Formula & Symmetry & Case & experiment & Method & Remark & Result \\
\hline
tetragonal ordered Sr$_{0.25}$Ca$_{0.75}$Mg & P4/mmm & - & - & vdW-DF-cx & - & bulk elastic modulus 24 GPa \\
monoclinic BaVO$_{3}$ & P2$_{1}$/m & fixed SrVO$_{3}$ cell & - & r2SCAN & - & maximum site-projected spin moment 0.789 μ_B \\
AlSiSbN4 & R3 & - & - & DD-RSH-CAM & - & calculated direct band gap 4.241 eV \\
orthorhombic YBiO$_{2}$Se & Cmcm & ε$_{biax}$ = +2.4% in the (100) plane & - & PBEsol & - & hole conductivity effective mass (directional harmonic mean) 0.575 m_0; energy relative to the unstrained structure 9.839 meV/atom; average in-plane stress (tensile positive) 3.587 GPa \\
tetragonal CaTiO$_{3}$ & - & under uniaxial strain of +2.4% in the [100] direction & unstrained CaTiO3 (orthorhombic perovskite, Pnma): smallest direct gap = 3.5 eV (Gamma-Gamma, approximate) & PBEsol & - & calculated direct band gap 2.275 eV \\
triclinic C$_{20}$H$_{16}$Br$_{2}$ & P-1 & at 1.5 GPa & C20H16Br2 (P-1) at ambient pressure: volume = 10.60 Å³/atom (133 K, diffraction) & rVV10 & - & atomic volume 9 Å³ per atom \\
Cu3Au-type Ni$_{3}$Sn & - & +2.4% uniaxial deformation along [001], cell otherwise fixed & - & PBEsol & doubtful: the average over energy may be far from the value at the Fermi level itself, and can even change the other way & electronic DOS in a window of about ±0.2 eV centered on the Fermi energy 0.717 states/eV per atom \\
Fe2Pd3Au & P4/mmm & spins alternating (100) planes & - & PBEsol & - & net spin moment 0.0 μ_B/atom \\
RbLi2BrCl2 & Immm & +1.6% uniaxial strain along [010] & - & HSE06 & doubtful & hole conductivity effective mass (directional harmonic mean) 1.500 m_0 \\
Rh2AuGe & Fm-3m & - & - & PBEsol & doubtful: the cell is unstable against strain in DFT & elastic modulus C$_{11}$ 246.8 GPa; elastic modulus C$_{12}$ 197.0 GPa; elastic modulus C$_{44}$ -21.92 GPa \\
trigonal Sc$_{2}$GeSe & P3m1 & - & - & r2SCAN & - & electronic DOS in a window of about ±0.2 eV centered on the Fermi energy 0.512 states/eV per atom \\
orthorhombic GaBPAs & Pmm2 & - & - & GW (G0W0 from HSE06) & - & calculated direct band gap 1.335 eV \\
orthorhombic Fe$_{7}$Ni & Pmmm & ε$_{biax}$ = -2% in the (100) plane & - & PET-OMat-S (machine-learned potential) & - & energy relative to the unstrained structure 4.651 meV/atom; average in-plane stress (tensile positive) -3.121 GPa \\
monoclinic La$_{2}$Ta$_{2}$C$_{3}$ & C2/m & - & - & r2SCAN & - & calculated band gap E$_{g}$ 0.0 eV \\
HfNb3C3Si & R3m & - & - & LDA & - & electronic DOS in a window of about ±0.2 eV centered on the Fermi energy 0.474 states/eV per atom \\
triclinic CaGa$_{2}$SSe$_{3}$ & P1 & - & - & PBE0 & - & calculated band gap E$_{g}$ 4.2 eV \\
CoAu3 & I4/mmm & - & - & r2SCAN & not the ground state; without LO-TO splitting & highest Γ-point phonon frequency 162 cm⁻¹ \\
orthorhombic CsKBi$_{3}$ & Fmmm & - & - & LDA & doubtful: it includes the strain energy of another functional's geometry & ΔH$_{f}$ -0.3 eV per atom \\
tetragonal La$_{4}$AsTe$_{7}$ & P-4m2 & - & - & HISS & - & calculated band gap E$_{g}$ 0.0 eV \\
tetragonal Mn$_{2}$Fe$_{3}$Ni$_{2}$ & I4mm & - & - & r2SCAN & doubtful & spin polarisation near the Fermi level -13.47 %; maximum site-projected spin moment 3.031 μ_B \\
cubic CrIn$_{12}$ & Im-3 & - & - & SevenNet-l3i5 (machine-learned potential) & not the ground state & bulk elastic modulus 40 GPa \\
cubic BaFeO$_{3}$ & Pm-3m & under uniaxial strain of -2.4% in the [111] direction & unstrained BaFeO3 (cubic perovskite, Pm-3m): saturation moment per atom = 0.7 μB (powder, in a saturating field, magnetisation) & LDA & - & net spin moment 0.7 μ_B/atom \\
atokite (Pd$_{3}$Sn) & - & ε$_{biax}$ = -3% in the (111) plane & - & PBEsol & - & energy relative to the unstrained structure 31.51 meV/atom; average in-plane stress (tensile positive) -11.47 GPa \\
monoclinic ordered NiTe$_{0.5}$Se$_{1.5}$ & C2/m & - & - & MGGAC & - & electronic DOS in a window of about ±0.4 eV centered on the Fermi energy 0.436 states/eV per atom \\